First-principles data

Crystal	Space group	Case	experimental value	Functional	Remark	Result
ordered Sc₀.₇₅Al₀.₂₅N	R-3m	-1% uniaxial strain along [11-20]	-	PET-OMat-S (machine-learned potential)	-	volume per atom 11 Å3/atom
TiSeTe	-	ultrathin sheet, on the lattice of HfSeTe	-	DFT (r2SCAN)	-	electron affinity (EA) 5.0 eV
Au	-	-	volume 16.96 Å³/atom (diffraction)	DFT (PBEsol)	-	volume per atom 17 Å3/atom
AuCuSn₈	C222	-1.2% biaxial strain in the (100) plane	-	SevenNet-l3i5 (machine-learned potential)	-	strain-induced change in total energy 1.163 meV atom⁻¹; direction-averaged in-plane stress σ_ip (positive for tension) -0.616 GPa
GaAl₂BAs₄	Cm	+2.4% uniaxial strain along [100]	-	PBE+D3(BJ)	-	computed band-gap energy 0.3 eV
Pb₂SnTi₃O₉	P4/mmm	-	-	DFT (PBE)	doubtful	effective mass of electrons 0.67 m_e
ordered Sc₀.₅In₀.₅N	Fd-3m	-	-	DFT (r2SCAN)	-	effective mass of electrons 0.31 m_e
ordered InP₀.₅As₀.₅	P-4m2	+2.25% uniaxial strain along [001]	-	revPBE+D3(BJ)	-	strain-induced change in total energy 1.963 meV atom⁻¹; σ_uniaxial (tensile > 0) 1.159 GPa